Ce4B2N5 (C2/m): theory against experiment

Volume. Calculations give 13.51 Å³/atom with DFT-PBE and 13.7 Å³/atom with DFT-r2SCAN. In the lab it is 14.01 Å³/atom (diffraction).